Calculated properties

Compound	Symmetry	System	lab value	Method	Remark	Result
Sc2SeS	R3m	-	-	TPSS	-	cell volume per atom 19.0 A^3/atom
Sn₅C₃	R3m, no. 160	-	-	PET-OMAD-S (machine-learned potential)	-	frequency of the lowest Γ-point optical mode (negative values denote imaginary frequencies) 21.65 cm-1
ZrS	P6̄2m, no. 189	-	ZrS (P4/nmm): volume = 19.88 Å³/atom (diffraction)	LDA	-	cell volume per atom 18.9 A^3/atom
ilmenite TiNiO₃	R3̄, no. 148	-1.5% uniaxial strain parallel to [0001]	unstrained TiNiO3 (R-3): volume = 10.11 Å³/atom (diffraction)	PBEsol	not the ground state	cell volume per atom 9.7 A^3/atom
AlYSc₂N₄	P3m1, no. 156	-	-	LDA+SOC	-	orientationally averaged effective hole mass (harmonic average) 0.537 m₀; Voigt–Reuss–Hill shear modulus 55.27 GPa; E_VRH 148.0 GPa; c11 225.7 GPa; c12 159.3 GPa
LuCsS₂	R3̄m, no. 166	-	-	SevenNet-0+D3(BJ) (machine-learned potential)	without LO-TO splitting	highest optical phonon frequency at Γ 270 cm-1
Fe₂AsPTe₂	P1̄, no. 2	-	-	MACE-MPA-0 (machine-learned potential)	-	bulk elastic modulus 68 GPa
HfCdN₂	I4̄2d, no. 122	in the unit cell of ZnHfN₂	-	r²SCAN	-	frequency of the lowest Γ-point optical mode (negative values denote imaginary frequencies) 70.25 cm-1; mean electronic dielectric constant ε∞ 6.300; long-wavelength refractive index n∞ averaged over polarisation directions 2.510; Δn (ne − no) 0.082